tetragonal SiO$_{2}$ (#141) was studied in BKS (force field), where its average volume per atom equals 8.2 Å³ per atom. Experimentally, SiO2 (P3221) has a volume of 12.58 Å³/atom (298 K, diffraction).